Calculated properties

monoclinic SnWO5 [Cm, No. 8]; optB86b-vdW; calculated minimum direct energy gap: 1.234 eV
CaNiSe2 [Cmcm]; DFT-HSE06 (remark: doubtful); calculated band gap: 0.40 eV
orthorhombic K2Li4BiSb [Pmm2, No. 25]; DFT-PBEsol; bulk modulus: 17 GPa
NbNiCu2 [P4mm], on the lattice of MoNiCu2; DFT-HSE06; lowest optical phonon frequency at Γ (imaginary shown as negative): 133.2 cm⁻¹
tetragonal BeZnTe2 [P-4m2, No. 115]; DFT-PBEsol; ε(0): 10.1
Li2AgAs [P63/mmc]; DFT (LDA); average DOS within approximately ±0.2 eV of the Fermi level: 0.071 states/eV per atom
tetragonal Pb3W2N6 [I4/mmm, No. 139]; SevenNet-l3i5 (machine-learned potential); formation energy per atom: 0.03 eV per atom
rhombohedral CsBiSTe [R3m, No. 160]; PET-OMat-S+D3(BJ) (machine-learned potential); Hill-averaged shear modulus G_H: 16.73 GPa; aggregate Young's modulus Y (VRH): 42.79 GPa; C11: 55.39 GPa; C12: 17.09 GPa; C13: 22.27 GPa; C33: 56.67 GPa
trigonal NaKSeS [P3m1, No. 156]; MACE-MPA-0 (machine-learned potential); lowest optical phonon frequency at Γ (imaginary shown as negative): 81.00 cm⁻¹
cubic Nb3Hg [Pm-3n, No. 223]; DFT-r2SCAN; average DOS within approximately ±0.2 eV of the Fermi level: 1.545 states/eV per atom
tetragonal CsKNa2Te2 [P4mm, No. 99]; DFT-PBEsol; lowest optical phonon frequency at Γ (imaginary shown as negative): 50.90 cm⁻¹; ε_∞ (isotropic average): 4.432; direction-averaged n(0): 2.105
rhombohedral Ta2NbWSe6 [R3, No. 146]; PET-OMAD-S (machine-learned potential) (remark: without LO-TO splitting); highest optical phonon frequency at Γ: 283 cm⁻¹
orthorhombic Ca3PdAs4 [Immm, No. 71]; DFT-r2SCAN (remark: doubtful); average DOS within approximately ±0.2 eV of the Fermi level: 0.266 states/eV per atom
KNaMg2As2 [P4mm]; DFT (LDA); lowest optical phonon frequency at Γ (imaginary shown as negative): 89.61 cm⁻¹
N [C2/c], at 8 GPa; PBEsol+D3(BJ) (remark: without LO-TO splitting); highest optical phonon frequency at Γ: 2445 cm⁻¹; vs measured: N2 (Pa-3) at ambient pressure: highest zone-centre phonon = 2328 cm⁻¹ (Raman)
tetragonal Pd2CuAgSn8 [I4/mmm, No. 139]; DFT-HSE06; bulk modulus: 75 GPa
hexagonal SrCuGe [P63/mmc, No. 194]; DFT-r2SCAN; bulk resistivity at room temperature: 26.4 uOhm cm
3R-gallium selenide; DFT (LDA); volume per atom: 23.4 A^3/atom; vs measured: GaSe (P63/mmc): volume = 24.13 Å³/atom (diffraction)
RbKLi2Se2 [P4mm]; DFT-PBEsol; formation energy per atom: -1.21 eV per atom
tetragonal ordered Hf0.5Zr1.5Ni [P4mm, No. 99]; DFT-PBEsol; volume per atom: 17.8 A^3/atom
tetragonal NiPdZn2As2 [P-4m2, No. 115]; DFT-PBEsol; average DOS within approximately ±0.2 eV of the Fermi level: 0.345 states/eV per atom; Hill-averaged shear modulus G_H: 27.11 GPa; aggregate Young's modulus Y (VRH): 75.74 GPa; C11: 161.2 GPa; C12: 90.68 GPa; C13: 111.8 GPa
tetragonal ScPt2Ag [P4/mmm, No. 123]; MS-PBEl (remark: doubtful); average DOS within approximately ±0.2 eV of the Fermi level: 0.327 states/eV per atom; average band velocity magnitude at E_F: 4.110 10⁵ m/s
monoclinic ScSb2Se2S2Br [C2/m, No. 12], ε_[010] = +2%, uniaxial; HSE06+D3(BJ); calculated minimum direct energy gap: 1.768 eV; strain energy: 2.415 meV/atom; uniaxial stress (+ tensile, − compressive): 1.637 GPa
HfTiWC2 [R3m]; SevenNet-0 (machine-learned potential); volume per atom: 12.8 A^3/atom
monoclinic In2BiSbS4 [P2/m, No. 10]; DFT-r2SCAN; lowest optical phonon frequency at Γ (imaginary shown as negative): -97.88 cm⁻¹
hexagonal NbRhNi [P63/mmc, No. 194]; PET-OMat-S (machine-learned potential); bulk modulus: 219 GPa
Ga3PAsSb [Cm]; B3LYP; calculated minimum direct energy gap: 1.376 eV
In3PSb2 [P3m1]; OFR2; formation energy per atom: -0.18 eV per atom
LaZrC [Pmmn]; DFT-HSE06 (remark: doubtful: it includes the strain energy of another functional's geometry); formation energy per atom: -0.50 eV per atom
trigonal Sn6SiC [P3m1, No. 156], biaxial ε_∥ = -0.75%, (0001) plane; BEEF-vdW; average DOS within approximately ±0.2 eV of the Fermi level: 0.315 states/eV per atom; strain energy: 0.952 meV/atom; mean in-plane stress (negative in compression): -0.622 GPa
NbVMn2 [Fm-3m]; vdW-DF-C09; average DOS within approximately ±0.2 eV of the Fermi level: 0.387 states/eV per atom
monoclinic La2Hf2O7 (lanthanum hafnate) [C2/m, No. 12]; DFT-PBEsol; ε(0): 11.0; vs measured: La2Hf2O7 (amorphous): static permittivity = 18 (approximate, MBD film on Si)